Computed values

We ran ensemble Monte Carlo (on r2SCAN's valleys corrected by HSE06) on tetragonal AZTS (Ag2ZnSnS4) (space group I-4, No. 82) (bands: hse06, direction: fastest, kelvin: 300, field: 100, length: 50) and found that its maximum drift velocity of electrons is 1.76 10⁷ cm/s, its field at which electrons reach 90% of their maximum velocity is 32 kV/cm, its field at the electrons' peak velocity is 44 kV/cm, its fall of the electrons' velocity between the field of its maximum and twice that field is 27 %, its drift velocity of electrons at 100 kV/cm is 1.18 10⁷ cm/s and its mean energy of electrons at 100 kV/cm is 0.602 eV.
When monoclinic O8 Pt2 Sn1 Zn2 (space group Pm, No. 6) is calculated with hybrid DFT (HSE06), the calculated least direct gap is 2.42 eV.
When orthorhombic tellurium(IV) oxide (TeO2) (space group Pca2_1, No. 29) is calculated with r2SCAN+D4, the magnetic moment is 0.0 μB per atom.
When rhombohedral Ir1 Mg2 O6 Tc1 (space group R3, No. 146) is calculated with DFT (r2SCAN), the bulk modulus is 193 GPa.
When tetragonal In1 Nb2 Sc2 V1 (space group P4/mmm, No. 123) is calculated with DFT (PBEsol), the formation energy is -0.1 eV per atom.
When monoclinic Co1 Ir2 Mg1 Sb3 Ta1 V1 (space group Cm, No. 8) is calculated with DFT (r2SCAN), the bulk modulus is 158 GPa.
We ran r2SCAN+rVV10 on tetragonal Cd1 K2 Sn1 Te4 (space group I-42m, No. 121) and found that its volume is 34 Å³ per atom.
We ran phonons alone in PBEsol, at 300 K on YBeSi (space group P63/mmc) and found that its mean free path of electrons at 300 K is 9.6 nm.
We ran r2SCAN+rVV10 on the (121) surface plane of orthorhombic As1 Cd1 P1 Sn1 (space group I2_12_12_1, No. 24) and found that its surface energy is 0.8 J/m².
When KInSb3P (space group P21/m) is calculated with strained cells' stresses (r2SCAN), the longitudinal modulus, as AMSET was given it is 47 GPa.
We ran r2SCAN+rVV10 on tetragonal yttrium(III) phosphate and found that its volume is 12 Å³ per atom. In the lab, YPO4 (I41/amd) shows a volume of 11.87 Å³/atom (diffraction).
When tetragonal Al1 Au1 Cu1 Ga1 Te4 (space group I-4, No. 82) (temperature: 300) is calculated with DFT (r2SCAN), the lattice thermal conductivity along c at 300 K by the Boltzmann equation in r2SCAN is 1.16 W/(m K).
When Si7As5 (space group P2/m) is calculated with hybrid DFT (HSE06), the calculated least direct gap is 1.75 eV.
We ran DFT (r2SCAN) on rhombohedral O4 Pb1 Sr3 (space group R3m, No. 160) and found that its volume is 17 Å³ per atom.
We ran HSEsol on monoclinic O6 Sn1 Ta2 (space group C2/c, No. 15) and found that its calculated band gap is 3.0 eV.
We ran r2SCAN's bands fitted to HSE06's (with spin-orbit coupling) on Be2GeSiN4 (space group I-4) (temperature: 300, bands: hse06, carriers: holes, doping: 19) and found that its band gap of the bands used, in HSE06 with spin-orbit coupling is 4.70 eV.
We ran Boltzmann equation in PET-MAD, on a structure that the potential relaxed and DFT didn't on orthorhombic Ca1 Li1 N1 (space group Pna2_1, No. 33) (temperature: 300) and found that its mean lattice thermal conductivity at 300 K by the Boltzmann equation in a learned potential is 2.28 W/(m K), its lattice thermal conductivity in its best direction at 300 K by the Boltzmann equation in a learned potential is 2.73 W/(m K), its lattice thermal conductivity in its worst direction at 300 K by the Boltzmann equation in a learned potential is 1.84 W/(m K), its ratio of the best direction's lattice thermal conductivity to the worst's at 300 K by the Boltzmann equation in a learned potential is 1.48, its mean lattice thermal conductivity with one isotope of each element at 300 K by the Boltzmann equation in a learned potential is 2.29 W/(m K) and its mean width of the phonons, as a share of their frequency, at 300 K by the Boltzmann equation in a learned potential is 3.92 %.
We ran DFT (r2SCAN) on the (110) surface of alpha-MgH2 (space group P42/mnm) and found that its surface energy is 0.6 J/m².
We ran MPB, on r2SCAN with the gap of HSE06 on tetragonal Be7 C2 N2 (space group P-4m2, No. 115) and found that its shortest wavelength at which a waveguide's dispersion is anomalous is 524 nm.
We ran hybrid DFT (HSE06) on orthorhombic ordered ZnSb0.5As0.5 (space group Pca2_1, No. 29) and found that its calculated band gap is 0.5 eV.
We ran hybrid DFT (HSE06) on rhombohedral ordered Ge0.5Si0.5 (space group R-3m, No. 166) and found that its magnetic moment is 0.0 μB per atom.
We ran DFT (r2SCAN) on YFeB4 (space group Pbam) and found that its bulk modulus is 195 GPa.
When rhombohedral In1 Se3 Sn1 (space group R-3, No. 148) is calculated with r2SCAN+rVV10, the magnetic moment is 0.0 μB per atom.
When cubic ordered K0.5Na0.5Au2 (space group F-43m, No. 216) is calculated with r2SCAN, for the best-conducting or the mean polarisation (remark: above a zero of ε1 at 1.07 eV that is too damped to count), the energy of the lowest plasmon for the best-conducting or the mean polarisation is 2.43 eV.
When the (111) surface plane of monoclinic B2 Ta1 Ti1 (space group P2_1/m, No. 11) is calculated with DFT (r2SCAN), the surface energy is 3.5 J/m².
We ran anisotropic Eliashberg theory in r2SCAN on Sc6S5 (space group C2/m) and found that its superconducting temperature by anisotropic Eliashberg theory in r2SCAN, with any correction for spin-orbit coupling is 0.2 K.
When orthorhombic F2 Ni2 O3 Se1 (space group Pnma, No. 62) (temperature: 300) is calculated with Boltzmann equation in the hybrid HSE06 (remark: without scattering by spins), the mean lattice thermal conductivity in HSE06 at 300 K is 6.22 W/(m K), the lattice thermal conductivity in its worst direction at 300 K by the Boltzmann equation in HSE06 is 5.25 W/(m K) and the ratio of the best direction's lattice thermal conductivity to the worst's at 300 K by the Boltzmann equation in HSE06 is 1.47.
We ran r2SCAN+U on the (01-15) surface plane of rhombohedral Fe2 Ni1 O6 Pd1 (space group R3, No. 146) (remark: may be polar) and found that its surface energy is 1.6 J/m².
We ran r2SCAN+U on orthorhombic Cu1 Na1 O6 Pt2 (space group Cmmm, No. 65) and found that its density is 8.43 g/cm³, its energy above competing phases is -9 meV/atom and its states at Fermi level is 0.22 per eV per atom.
When orthorhombic C3 Mo4 N3 Ta2 (space group Imm2, No. 44) (spin-orbit: if heavy) is calculated with the Boltzmann equation for a metal (r2SCAN, scaled by Ziman's formula, with PBEsol's spin-orbit correction), the phonon-limited resistivity at 77 K by Ziman's formula is 0.62 μΩ cm.
When the (102) surface plane of tetragonal Al4 Ni1 Zn1 (space group P4/mmm, No. 123) (non-spin-polarized) is calculated with DFT (r2SCAN), the surface energy is 1.0 J/m².
We ran DFT (PBEsol) on orthorhombic Fr2 O3 Zr1 (space group Cmce, No. 64) and found that its calculated least direct gap is 3.01 eV.